Within r²SCAN+rVV10, trigonal ZrZn$_{2}$Ge$_{2}$ (space group P$\bar{3}$m1) is found to have a volume per atom of 18.2 Å3/atom.

Within DFT-r2SCAN, cubic Sc$_{11}$Os$_{4}$ (space group Fm$\bar{3}$m) is found to have a volume per atom of 19.8 Å3/atom. In experiments on Sc11Os4 (Fm-3m), the volume is 19.80 Å³/atom (diffraction).

cubic HoTl (space group Pm$\bar{3}$m) was studied in DFT-r2SCAN, where its volume per atom equals 26.4 Å3/atom. Experiment gives it a volume of 26.05 Å³/atom (diffraction).

Within DFT-r2SCAN, Zr2Pd3Cu (space group P4mm) is found to have a volume per atom of 16.8 Å3/atom.

Within HSEsol, tetragonal Na$_{2}$InAlTe$_{4}$ (space group I$\bar{4}$) is found to have a volume per atom of 35.2 Å3/atom.

Within DFT-HSE06, monoclinic In$_{3}$AsTe$_{3}$ (space group Cm) is found to have a volume per atom of 34.3 Å3/atom.

Within DFT-r2SCAN, Sc2S (space group P-3m1) is found to have a volume per atom of 20.7 Å3/atom.

Within r²SCAN+rVV10, cubic BaCd (space group Pm$\bar{3}$m) is found to have a volume per atom of 37.0 Å3/atom.